Computed values

| formula | symmetry | case | measured | functional | result |
|---|---|---|---|---|---|
| WMo₃ | #123 | - | - | r²SCAN | average volume per atom 15.7 Å^3/atom |
| TiTaCo₆ | #187 | - | - | r²SCAN | K0 254 GPa |
| rocksalt lanthanum monotelluride | - | (111)-plane biaxial strain: -4.5%, cell clamped out of plane | unstrained LaTe (NaCl type, Fm-3m): resistivity 50 μΩ cm | r²SCAN | phonon resistivity ρph perpendicular to c at T = 300 K 20.19 μΩ-cm; c-axis resistivity due to electron-phonon scattering at 300 K 19.98 μΩ-cm; dimensionless electron–phonon coupling λel-ph 0.384; electron mean free path λ (300 K) 7.082 nm |
| bcc tungsten | - | biaxial ε∥ = -1%, (111) plane | unstrained W (Im-3m): volume 15.85 Å³/atom (298 K, diffraction) | r²SCAN | average volume per atom 15.7 Å^3/atom |